DFT results

compound & space group & case & theory & remark & result & lab value \\
\hline
Na2TaBiO6 & Fm-3m & - & MACE-MPA-0 (machine-learned potential) & - & isotropic aggregate V$_P$ 6.215 km s⁻¹; transverse wave speed c$_T$ in a polycrystalline solid 3.577 km s⁻¹; θ$_D$ from the mean sound velocity 493.3 K & - \\
MoCd4 & Im-3m & - & MACE-MPA-0 (machine-learned potential) & without LO-TO splitting & highest optical phonon frequency at Γ 223 cm^-1 & - \\
Ga$_4$Sc$_2$Ca$_4$O$_{13}$ & I-42m & - & SevenNet-l3i5 (machine-learned potential) & - & bulk modulus 77 GPa & - \\
Au$_2$PtMg$_3$ & P4/mmm & - & DFT-PBEsol & - & cell volume per atom 16.6 Å³ per atom & - \\
HgCPN & P2$_1$/m & - & optPBE-vdW & - & electron effective mass 1.25 m_e & - \\
CsKRb2Mg4Sb4 & I4mm & - & AM05 & - & ΔH$_f$ -0.54 eV atom⁻¹ & - \\
Pb2CdS2Se & P3m1 & - & DFT-PBEsol & doubtful & electron effective mass 0.15 m_e & - \\
silver aluminum selenide & P-4m2 & +1.5% biaxial strain in the (001) plane, other dimensions held & DFT (r2SCAN) & - & avg. NN distance r$_{NN}$ 2.493 Å; d$_{min}$(Al–first shell) 2.433 Å; longest Al–neighbour distance in the first coordination sphere 2.433 Å & - \\
yttrium oxybromide & P4/nmm & - & hybrid DFT (HSE06) & doubtful: it relaxed to a cell whose proportions differ from the given one's by over 8% & calculated band gap 5.96 eV & - \\
CuAg$_2$AsTe$_4$ & I-4 & - & DFT-PBEsol & - & lowest zone-centre optic mode frequency (negative when imaginary) 28.51 cm^-1 & - \\
Ga$_2$InAgBa & Imm2 & - & DFT-PBEsol & - & density of states within about 0.2 eV of the Fermi energy 0.395 states/eV per atom; G$_{VRH}$ 26.38 GPa; Young's modulus (Voigt–Reuss–Hill average) 68.06 GPa; direction-averaged Drude plasma frequency 5.301 eV; (ρλ)_avg over directions 14.16 10⁻¹⁶ Ω m²; Poisson's ratio ν$_H$ in the Hill approximation 0.290 & - \\
boron nitride & F-43m & - & r2SCAN+rVV10 & without LO-TO splitting & highest optical phonon frequency at Γ 1047 cm^-1 & highest zone-centre phonon = 1054 cm⁻¹ \\
cesium nitrate & Pmmn & +2% biaxial strain in the (100) plane & DFT (r2SCAN) & - & strain energy E$_s$ 2.055 meV atom⁻¹; mean in-plane stress σ$_∥$ (positive = tensile) 0.886 GPa & - \\
AlGa$_2$BN$_4$ & P-42m & +1.5% shear strain between [100] and [001] & DFT (r2SCAN) & - & avg. NN distance r$_{NN}$ 1.744 Å; d$_{min}$(B–first shell) 1.638 Å; longest B–neighbour distance in the first coordination sphere 1.654 Å & - \\
GaFeMn & I4mm & - & DFT (r2SCAN) & - & density of states within about 0.2 eV of the Fermi energy 0.884 states/eV per atom; mean Fermi speed 2.736 10⁵ m/s; spin polarisation of the electronic states near the Fermi level -61.75 %; largest atomic spin magnetic moment 3.533 Bohr magnetons & - \\
Cd3Ag3Al2 & P-62m & - & DFT (r2SCAN) & doubtful: two programs disagree under PBEsol & lattice parameter c 2.891 Å & - \\
RhAgSe$_2$ & R-3m & - & PET-OMAD-S (machine-learned potential) & - & ΔH$_f$ -0.20 eV atom⁻¹ & - \\
RuTi & Cmmm & - & BLYP & - & density of states within about 0.4 eV of the Fermi energy 0.890 states/eV per atom & - \\
CNH$_6$F & R3m & +1.5% biaxial strain in the (0001) plane, other dimensions held & r2SCAN+D3(BJ) & without LO-TO splitting & highest optical phonon frequency at Γ 3135 cm^-1 & - \\
GaVTa & Imma & - & r2SCAN+SOC & - & ΔH$_f$ -0.28 eV atom⁻¹ & - \\
NbMo$_3$N$_4$ & I4/mmm & - & DFT (r2SCAN) & - & ΔH$_f$ -0.36 eV atom⁻¹ & - \\
NaKPH & P3m1 & - & DFT (r2SCAN) & - & electron effective mass 0.31 m_e & - \\
ZnTi$_2$ & P-62m & - & optPBE-vdW & - & lowest zone-centre optic mode frequency (negative when imaginary) 113.1 cm^-1 & - \\
Cd4Te3O & P-43m & - & PET-OMat-S (machine-learned potential) & - & G$_{VRH}$ 11.00 GPa; Young's modulus (Voigt–Reuss–Hill average) 30.41 GPa; maximum zone-centre phonon frequency ω$_{max}$ of the modelled cell 307.4 cm^-1; E$_{mix}$ (ref. CdTe and CdO, both F-43m) 100.6 meV atom⁻¹; Poisson's ratio ν$_H$ in the Hill approximation 0.382; isotropic aggregate V$_P$ 3.155 km s⁻¹ & - \\
AlN & F-43m & -3% uniaxial strain along [110], other dimensions held & AM05 & - & calculated E$_g$ (direct) 4.241 eV & AlN (F-43m): smallest direct gap = 5.93 eV (film, spectroscopic ellipsometry) \\
Mg$_4$IrPdLa$_2$ & Amm2 & on the lattice of La2PdIrIn4 & PET-OMAD-S (machine-learned potential) & - & lowest zone-centre optic mode frequency (negative when imaginary) -121.4 cm^-1 & - \\
In$_4$PAsSb$_2$ & Pmm2 & +0.5% biaxial strain in the (001) plane & optPBE-vdW & - & lowest zone-centre optic mode frequency (negative when imaginary) 34.71 cm^-1 & - \\
In$_4$TiSc$_3$ & I4/mmm & on the lattice of LuSc3In4 & hybrid DFT (HSE06) & without LO-TO splitting & highest optical phonon frequency at Γ 216 cm^-1 & - \\
AlAg$_2$ & C2/c & - & DFT-PBEsol & - & mean bond length between the Al site and its 12 nearest neighbours 2.833 Å & - \\
BiHgAs & R3m & on the lattice of HgSbAs & TASK & - & density of states within about 0.2 eV of the Fermi energy 0.231 states/eV per atom; mean Fermi speed 8.127 10⁵ m/s & - \\
ordered GaP$_{0.5}$Sb$_{0.5}$ & R3m & +1.2% biaxial strain in the (0001) plane & DFT-PBEsol & - & cell volume per atom 24.6 Å³ per atom & - \\
V$_2$Ti$_2$CN & Imm2 & - & hybrid DFT (HSE06) & - & cell volume per atom 11.8 Å³ per atom & - \\